Computed values

compound	space group	system	method	remark	result	experimental value
Mn2FeCoC4	I-4, No. 82	under uniaxial strain of -3.6% in the [001] direction, other dimensions fixed	MACE-MPA-0 (machine-learned potential)	-	strain energy Es 8.310 meV atom⁻¹; stress along the uniaxial loading direction (positive for tension) -8.004 GPa	-
KCdInCl6	P312, No. 149	-	DFT-r2SCAN	doubtful	hole effective mass (harmonic mean over directions) 4.749 m0	-
WSnS2Se2	P-3m1	-	rev-vdW-DF2+SOC	-	N(E) within ~0.2 eV of EF 0.263 states/eV per atom	-
LaCuAuGe2	I-4m2, No. 119	-	vdW-DF3-opt1	-	formation energy from the elements -0.60 eV atom⁻¹	-
AlB2-type ZrB2	P6/mmm	-2% uniaxial strain along [1-100]	PET-OMat-S (machine-learned potential)	-	strain energy Es 6.832 meV atom⁻¹; stress along the uniaxial loading direction (positive for tension) -10.72 GPa	-
Cd3Zn2STe4	Cm, No. 8	-	DFT-HSE06	-	unit cell dimension a 14.66 Å; b 4.421 Å; unit-cell parameter c 10.82 Å; mass per unit volume 5.494 g/cm³; mean nearest-neighbor separation 2.616 Å; cell angle beta (conventional cell) 119.4 degrees	-
FeCo2Ni	I-4m2, No. 119	-	DFT-r2SCAN	-	formation energy from the elements -0.06 eV atom⁻¹	-
antimonselite (Sb2Se3)	-	-	HSE06+D3	-	unit cell dimension a 12.09 Å; b 3.960 Å; unit-cell parameter c 11.60 Å; mass per unit volume 5.748 g/cm³; mean nearest-neighbor separation 2.620 Å; distance from selenium to the closest atom in its first coordination shell 2.579 Å	a = 11.788, b = 3.979, c = 11.635 Å (300 K, powder XRD, on the paper's own axes), density = 5.81 g/cm³ (orthorhombic)
BaO4	C2/c, No. 15	-	OFR2	doubtful: the average over energy may be far from the value at the Fermi level itself, and can even change the other way	N(E) within ~0.2 eV of EF 1.158 states/eV per atom	-
ScSi2	Fm-3m, No. 225	-	DFT-r2SCAN	-	N(E) within ~0.2 eV of EF 0.455 states/eV per atom; average Fermi velocity 7.934 10⁵ m/s; relative energy vs. the Cmcm polymorph 636.1 meV atom⁻¹	-
Cr6AlSi	P4/mmm	-	DFT-r2SCAN	doubtful	N(E) within ~0.2 eV of EF 0.482 states/eV per atom; spin polarisation of the electronic states near the Fermi level -98.55 %; VRH shear modulus G 94.01 GPa; Young's modulus E in the Hill approximation 223.6 GPa; single-crystal elastic constant C11 249.9 GPa; single-crystal elastic constant C12 39.21 GPa	-
Y2Sc2O	P4/mmm, No. 123	external pressure of 8 GPa	DFT-r2SCAN	-	atomic volume 19.9 A^3/atom	-
HfSiC2	R3m	+1.5% uniaxial strain along [0001]	DFT-PBEsol	-	median energy of optical transitions 3.931 eV; strain energy Es 2.985 meV atom⁻¹; stress along the uniaxial loading direction (positive for tension) 4.989 GPa	-
Sn2GeSe3	C2/c, No. 15	-	MS1	doubtful: it includes the strain energy of another functional's geometry	formation energy from the elements -0.27 eV atom⁻¹	-
Ni3PO7	R3m, No. 160	-	PBE+U	-	atomic volume 11.7 A^3/atom	-
B5N3As2	Cm	-2% biaxial strain in the (001) plane	DFT-PBEsol	-	calculated electronic band gap 0.00 eV	-
ZnSnSb2	I-42d	-1.5% uniaxial strain along [100]	r²SCAN+SOC	-	strain energy Es 1.022 meV atom⁻¹; stress along the uniaxial loading direction (positive for tension) -0.689 GPa	-
Zr2WGe6	C222, No. 21	-	BLYP	-	atomic volume 18.5 A^3/atom	-
Y2Ru3Au	R-3m, No. 166	-	BEEF-vdW	-	formation energy from the elements -0.35 eV atom⁻¹	-
YLuSc2O6	P-3m1, No. 164	-	CAM-B3LYP	-	calculated lowest direct band-gap energy E_dir 8.094 eV	-
Rb2NaZnF6	Fm-3m, No. 225	-	DFT-PBEsol	-	formation energy from the elements -2.41 eV atom⁻¹	-
Cu2HgSiS2TeSe	P1, No. 1	-3% biaxial strain parallel to (001)	r²SCANh	-	calculated electronic band gap 1.26 eV	-
Ba2LaNbO6	C2/m, No. 12	under uniaxial strain of +3% in the [010] direction, other dimensions fixed	DFT-HSE06	-	calculated lowest direct band-gap energy E_dir 4.627 eV; stress along the uniaxial loading direction (positive for tension) 5.603 GPa	-
Cs2CuAuCl2Br4	I4/mmm, No. 139	[100] axis strained uniaxially by -3%	DFT-PBEsol	-	CBM effective mass 0.22 m0	-
HfTa2NbC3	R3m, No. 160	-	DFT-r2SCAN	-	mass per unit volume 12.44 g/cm³; mean nearest-neighbor separation 2.216 Å; unit cell dimension a 3.156 Å; unit-cell parameter c 31.07 Å; mean bond length between the Nb site and its 3 nearest neighbours 2.162 Å	-
C10H12N4O5S	P1, No. 1	-	PBEsol+D3	doubtful	CBM effective mass 8.97 m0	-
Mg2Cd2ZnS5	Cm, No. 8	-	DFT-PBEsol	-	calculated electronic band gap 1.93 eV	-
CdHg2Se3	F222, No. 22	-	DFT-PBEsol	-	atomic volume 22.6 A^3/atom	-
Pd4AgAuSn2	P4/nmm, No. 129	-	DFT-r2SCAN	doubtful: two programs disagree under PBEsol	R(589 nm) 50.40 %; index of refraction n for 589 nm light 1.389; index of refraction n for 193 nm light 1.554	-
ZnAl4As4S	R3m, No. 160	-3.6% biaxial strain parallel to (0001)	DFT-PBEsol	-	CBM effective mass 0.33 m0	-
Cu4NiSn	C2	on the lattice of Cu4AuSn	DFT-r2SCAN	-	N(E) within ~0.2 eV of EF 0.409 states/eV per atom	-
SnPt3S8	C2/m	-2.4% biaxial strain in the (100) plane	r²SCAN+rVV10	-	largest Pt–ligand distance in the first coordination shell 2.388 Å; out-of-plane strain ε⊥ for the (100) orientation 3.998 %	-